| formula | space group | system | theory | result | experiment |
|---|---|---|---|---|---|
| inverse Heusler Fe2CoGe | - | uniaxial [001] strain of +2% | PBEsol | ρ_calc 9.012 g/cm^3; average nearest-neighbour interatomic distance 2.442 angstrom; minimum distance from Co to its nearest neighbors 2.442 angstrom; longest Co bond length in the first coordination shell 2.442 angstrom; average transverse strain -0.812 % | - |
| Pb3O2Br2 | C2/m, No. 12 | - | PBEsol | ρ_calc 7.684 g/cm^3; average nearest-neighbour interatomic distance 2.531 angstrom; cell length a 12.02 angstrom; cell parameter along the b axis 3.693 angstrom; c 8.046 angstrom; lattice angle β of the conventional cell 100.2 deg | - |
| Hf2ZrS4Se2 | P-3m1, No. 164 | - | r2SCAN+D3(BJ) | ρ_calc 5.827 g/cm^3; average nearest-neighbour interatomic distance 2.586 angstrom; cell length a 3.673 angstrom; c 17.92 angstrom; average of the 6 shortest interatomic distances from the Zr site 2.666 angstrom | - |
| YCuS2 | Pnma, No. 62 | - | HSE06 | ρ_calc 4.294 g/cm^3; average nearest-neighbour interatomic distance 2.407 angstrom; cell length a 13.47 angstrom; cell parameter along the b axis 3.968 angstrom; c 6.266 angstrom; minimum pair distance r_min around Cu sites 2.305 angstrom | a = 13.453, b = 3.981, c = 6.291 Å (X-ray diffraction, on the paper's own axes) |
| WNb | Cmm2 | - | r2SCAN | ρ_calc 13.67 g/cm^3; average nearest-neighbour interatomic distance 2.769 angstrom; cell length a 3.220 angstrom; cell parameter along the b axis 4.554 angstrom; c 18.34 angstrom; average of the 8 shortest interatomic distances from the Nb site 2.808 angstrom | - |
| Nb5Ni | P4/mmm, No. 123 | - | r2SCAN | ρ_calc 8.641 g/cm^3; average nearest-neighbour interatomic distance 2.775 angstrom; cell length a 3.283 angstrom; c 9.330 angstrom; average of the 8 shortest interatomic distances from the Ni site 2.724 angstrom | - |
| Au2ZnSnS4 | I-42m, No. 121 | - | r2SCAN | ρ_calc 6.499 g/cm^3; average nearest-neighbour interatomic distance 2.404 angstrom; cell length a 5.536 angstrom; average of the 4 shortest interatomic distances from the Au site 2.498 angstrom | - |
| Ti5VC2 | Pm | - | PBEsol | ρ_calc 4.779 g/cm^3; average nearest-neighbour interatomic distance 2.055 angstrom; cell length a 2.989 angstrom; cell parameter along the b axis 4.237 angstrom; c 8.666 angstrom; lattice angle β of the conventional cell 95.77 deg | - |